Computed values

crystal  space group  case  theory  remark  volume [Å³ per atom]  observed
Ir-Co compound IrCo  #166  +3.6% uniaxial strain along [11-20]  PET-OMat-S (machine-learned potential)  -  13.2  -
yttrium indium nitride Y2InN3  #164  at 5 GPa  r2SCAN  -  13.6  -
γ′-Ni3Al  -  -  vdW-DF  -  11.9  -
AlBCSe  #156  -  LDA  -  11.9  -
chromium manganese selenide CrMnSe2  #164  -  PBE  not the ground state  18.5  -
TiSiC2  #156  -  LAK  -  11.9  -
Y2NF2Br  #187  -  PBEsol  -  17.4  -
Al-Cu compound AlCu  #166  -  WC  -  13.4  AlCu (C2/m): volume 14.03 Å³/atom (diffraction)
wurtzite ZnSe  P63mc  +2% biaxial strain in the (0001) plane  Stillinger-Weber (force field)  -  23.3  unstrained ZnSe (P63mc): volume 22.39 Å³/atom (diffraction)
scandium indium aluminum nitride Sc2In2Al3N7  #160  -2% biaxial strain in the (0001) plane  PBEsol  -  10.0  -
barium titanium oxide Ba3TiO5  #140  +1% biaxial strain in the (110) plane  rigid-ion Morse (force field)  -  18.2  -
full-Heusler VNi2Sn  -  -  PBE  not the ground state  13.8  volume 13.74 Å³/atom (diffraction)